Calculated properties

Compound & experimental value & Functional & Shear modulus (isotropic average) [GPa] & Isotropic modulus of elasticity E [GPa] & Orientation-averaged Poisson's ratio & Elastic stiffness coefficient c$_{11}$ [GPa] & Elastic stiffness coefficient c$_{12}$ [GPa] & Elastic stiffness coefficient c$_{13}$ [GPa] \\
\hline
alpha-magnesium & shear modulus = 17 GPa (298 K, annealed), Young's modulus = 44.8 GPa (hcp), Poisson's ratio = 0.29 (polycrystal, 295 K), C11 = 58.6 GPa (single crystal), C12 = 26.2 GPa (hcp, single crystal, 298 K), C13 = 21.4 GPa (single crystal) & PBE0 & 25.0 & 61.7 & 0.233 & 69.9 & 23.7 & 20.7 \\